PBE0 gives pyrochlore La₂Sn₂O₇ a computed smallest direct gap of 5.195 eV. Experimentally, it has an optical gap of 3.93 eV (cubic, hydrothermal powder, 13 nm crystallites, from absorption edge, UV-vis diffuse reflectance). HSE06+D3(BJ) predicts that C2H4N2S2 (space group P21/c) (at 3 GPa) has a computed smallest direct gap of 3.246 eV. rSCAN predicts that Ba₂HfO₄ (space group I4/mmm, No. 139) has a computed smallest direct gap of 4.040 eV. DFT (LDA) predicts that β-PbO (space group Pbcm) has a computed smallest direct gap of 2.430 eV. When PbO (P4/nmm) is measured, the smallest direct gap is 2.84 eV (300 K, optical absorption).